Calculated properties

A sheet of MoTe2 (molybdenum(IV) telluride) was studied in PBE0@PBE, where its calculated smallest direct gap equals 2.442 eV.
Within PBE0, cubic double perovskite ScPb2TaO6 is found to have a calculated smallest direct gap of 4.759 eV.
Within WC, GeSi3O8 [P2/m] is found to have a calculated smallest direct gap of 3.473 eV.
CaCO3 [Pnma] was studied in SCAN, where its calculated smallest direct gap equals 5.440 eV.
γ-TaNO was studied in HSE06@PBE, where its calculated smallest direct gap equals 3.749 eV. When it is measured, the smallest direct gap is 2.59 eV (powder, optical).
Within GGA-PBE, CaAl2ZrO6 [R32, no. 155] is found to have a calculated smallest direct gap of 3.701 eV.
HfPtS4 [P2/m, no. 10] was studied in PBE+D3(BJ), where its calculated smallest direct gap equals 0.911 eV.
Within GGA-PBEsol, Zn5HgS6 [P3m1] is found to have a calculated smallest direct gap of 0.958 eV.
Within LDA+SOC, zincblende Si0.5Ge0.5 is found to have a calculated smallest direct gap of 1.321 eV.
Within HSE06@PBE, In2Al2BAs5 [Cm, no. 8] (-3% equibiaxial strain in (001), other strain components zero) is found to have a calculated smallest direct gap of 1.106 eV.
RuSe2 [Pnnm] was studied in GW (G₀W₀@PBE), where its calculated smallest direct gap equals 1.045 eV.
KSr2AsI2 [P-6m2, no. 187] was studied in HSE06@PBE, where its calculated smallest direct gap equals 1.696 eV.
Within HSE, Al2NP [P3m1] is found to have a calculated smallest direct gap of 0.243 eV.
Within GW (G₀W₀@PBE), matlockite (PbFCl) is found to have a calculated smallest direct gap of 4.778 eV. As measured, it has a band gap of 5.2 eV (single crystal, reflection spectroscopy).
Within r2SCAN+D4, NiAs-type BaO [P63/mmc] (-2.4% uniaxial strain along [1-100]) is found to have a calculated smallest direct gap of 2.892 eV. When unstrained BaO (NaCl type, Fm-3m) is measured, the smallest direct gap is 3.98 eV (single crystal, 2 K, direct gap at X point).
Within WC, SrAlSiH [P3m1, no. 156] (using the SrAlGeH cell parameters) is found to have a calculated smallest direct gap of 1.224 eV.
2H-tungsten(IV) selenide ((0001) in-plane biaxial strain of +1.2%) was studied in optB88-vdW, where its calculated smallest direct gap equals 1.315 eV. As measured, unstrained WSe2 (2H, P63/mmc) has a smallest direct gap of 1.73 eV.
BaSe3 [P-421m] (+1.5% biaxial strain in the (001) plane) was studied in HSE06@PBE, where its calculated smallest direct gap equals 1.894 eV. In the lab, unstrained BaSe3 (P-421m) shows a smallest direct gap of 1.7 eV (powder, optical absorption edge).
Within GGA-PBE, Tl3AsSe2S [Cm, no. 8] (-0.8% uniaxial deformation along [001]) is found to have a calculated smallest direct gap of 0.910 eV.
Within LAK, Sc2O3 (scandium sesquioxide) [P6/mmm, no. 191] is found to have a calculated smallest direct gap of 2.323 eV. Measurements on Sc2O3 (Ia-3) find a band gap of 5.7 eV.
Within GW (G₀W₀@PBE), HfZrTiSiO8 [I-4m2, no. 119] ((110) in-plane biaxial strain of +2%) is found to have a calculated smallest direct gap of 5.666 eV.
Within vdW-DF, BaSrZr2O6 [Fm-3m, no. 225] (pressure: 4 GPa) is found to have a calculated smallest direct gap of 3.372 eV.
magnesite (magnesium carbonate) [R-3c, no. 167] was studied in GGA-PBEsol, where its calculated smallest direct gap equals 5.485 eV.
Within PW91, Cd2P2O7 [C2/m] is found to have a calculated smallest direct gap of 3.389 eV.
Within GFN1-xTB (tight binding), ordered WSe1.75S0.25 [Cm, no. 8] (shear strain of +0.75% between the [001] and [010] directions) is found to have a calculated smallest direct gap of 1.584 eV.
Within GW (G₀W₀@PBEsol), orthorhombic indium(II) sulfide is found to have a calculated smallest direct gap of 2.176 eV. Measurements on InS (Pnnm) find a smallest direct gap of 2.58 eV (orthorhombic, single crystal, 10 K, optical absorption).
ScGaN2 [R-3m] (+1.5% uniaxial strain along [0001]) was studied in GGA-PBE, where its calculated smallest direct gap equals 2.568 eV.
Within LDA, HfSiO4 (hafnium(IV) silicate) [Cmmm, no. 65] is found to have a calculated smallest direct gap of 1.746 eV.
ZnAl2ZrN4 [Pm, no. 6] was studied in HSE06@PBE, where its calculated smallest direct gap equals 3.828 eV.
A sheet of NbReS4 was studied in PW91, where its calculated smallest direct gap equals 1.532 eV.
YCu2InO4 [P-3m1, no. 164] was studied in HSE, where its calculated smallest direct gap equals 2.812 eV.
Within r²SCAN, AlSiGeNbO8 [I-4m2] (on the lattice of ScSiGeNbO8) is found to have a calculated smallest direct gap of 3.785 eV.